| Formula | Space group | System | Method | Remark | Result | measured |
|---|---|---|---|---|---|---|
| orthorhombic Mn2SiO6 | Pnnm | - | r2SCAN+U | - | shear modulus 154 GPa; Young's modulus 389 GPa | - |
| MnFeGe2 | Amm2 | - | r2SCAN | the magnetic order is undecided | net moment 1.31 μB per atom | - |
| orthorhombic Cr3CdS4 | Pmn2_1 | - | r2SCAN | - | largest atomic moment 3.31 μB; magnetisation 0.00 T; lead of parallel spins over the best other order -3 meV per magnetic atom | - |
| BaPdAs2 | Cmmm | - | r2SCAN | - | calculated band gap 0.00 eV | - |
| trigonal Mn3BaS4 | P3_121 | - | r2SCAN | - | magnetisation with spins free to turn 0.05 T; lead of the lowest order, collinear or not, over parallel spins 165 meV per magnetic atom | - |
| tetragonal Al2HfGe | I4/mmm | spin polarisation off | r2SCAN | - | density 7.50 g/cm³; cohesive energy 4.74 eV/atom; states at Fermi level 0.356 per eV per atom | - |
| Fe2BP | P21 | - | r2SCAN | - | bulk modulus 191 GPa | - |
| MnFe6Si | Cmmm | (100) surface | r2SCAN | - | surface energy 2.31 J/m² | - |
| hexagonal TlK3At4 | P6_3/mmc | (21-30) slab | r2SCAN+rVV10 | - | surface energy 0.08 J/m² | - |
| hexagonal GaMn3Ti2 | P6_3/mmc | - | r2SCAN | the magnetic order is undecided | net moment 0.00 μB per atom | - |
| orthorhombic CrTiB4 | Pbam | - | r2SCAN | - | density 4.71 g/cm³; energy above competing phases 142 meV/atom; cohesive energy 6.06 eV/atom; states at Fermi level 0.40 per eV per atom | - |
| rhombohedral Pb2Ba3Ra2Te4 | R-3m | - | optB86b-vdW | - | density 6.36 g/cm³; energy above competing phases 29 meV/atom; states at Fermi level 0.07 per eV per atom | - |
| hexagonal Al3Ni2Y | P6/mmm | (20-21) slab, spin polarisation off | r2SCAN | - | surface energy 1.74 J/m² | - |
| monoclinic ZrAsF | Pc | - | r2SCAN+rVV10 | - | volume 17.1 Å³ per atom | - |
| triclinic MoCoNi2O6 | P-1 | - | r2SCAN+U | - | density 5.99 g/cm³; energy above competing phases 57 meV/atom | - |
| rhombohedral Ni2Sb2Te5 | R-3m | - | r2SCAN+rVV10 | - | volume 25.7 Å³ per atom | - |
| orthorhombic Mg3Ba2O5 | Pmmn | - | PET-MAD, harmonic, on a structure that the potential relaxed and DFT didn't | - | lowest optical phonon at Γ (negative if imaginary) by a learned potential 47 cm⁻¹; highest phonon at Γ without the LO shift by a learned potential 623 cm⁻¹; lowest phonon among the waves that double the cell (negative if imaginary) by a learned potential 25 cm⁻¹; most imaginary phonon (negative, or 0 if there is none) by a learned potential 0 cm⁻¹; top of the phonon spectrum by a learned potential 623 cm⁻¹; mean phonon frequency by a learned potential 311 cm⁻¹ | - |
| Bi2Cu2Se5 | P-3m1 | - | HSE06+D3 | - | net moment 0.00 μB per atom | - |
| FeGaGe2 | I4/mmm | no spin | r2SCAN | - | energy of formation 0.13 eV per atom | - |
| cubic VSrO3 | - | double counting: following, bands: r2scan, kelvin: 600 | r2SCAN+DMFT at 600 K, paramagnetic | - | paramagnet's gap by DMFT 0.0 eV | - |
| tetragonal BF3 | P4_12_12 | - | G0W0@r2SCAN | - | calculated least direct gap by G0W0 with spin-orbit coupling 14.50 eV; calculated excess of the least direct gap over the band gap by G0W0 with spin-orbit coupling 0.03 eV | - |
| L12 Pt3Cr | - | (110) slab | r2SCAN | - | surface energy 2.19 J/m² | - |
| monoclinic MnMoC | P2/m | (110) slab | r2SCAN | - | work function 3.90 eV | - |
| trigonal AlYAs2 | P3m1 | - | r2SCAN+rVV10 | - | net moment 0.00 μB per atom | - |
| tetragonal Co3FeY2Lu2C4 | P-4m2 | - | r2SCAN | - | volume 14.9 Å³ per atom | - |
| monoclinic NbBiSbSe6 | P2_1/m | - | r2SCAN+rVV10 | - | energy of formation -0.44 eV per atom | - |
| cubic NiNdSb | F-43m | (100) slab, spin polarisation off | r2SCAN | may be polar | surface energy 1.13 J/m² | - |
| rhombohedral CdHgMg2Te4 | R3m | (11-20) slab | r2SCAN+rVV10 | - | surface energy 0.39 J/m² | - |
| orthorhombic WVSi2 | Pmn2_1 | - | PBEsol | - | volume 13.3 Å³ per atom | - |
| rhombohedral CoO2H | R3m | - | r2SCAN+rVV10 | - | bulk modulus 161 GPa | - |
| hexagonal SnCu6Ni | P6_3/mmc | - | r2SCAN | - | calculated band gap 0.00 eV | - |
| MgCuAs | P4/nmm | - | r2SCAN | - | volume 16.4 Å³ per atom | volume = 16.31 Å³/atom (diffraction) |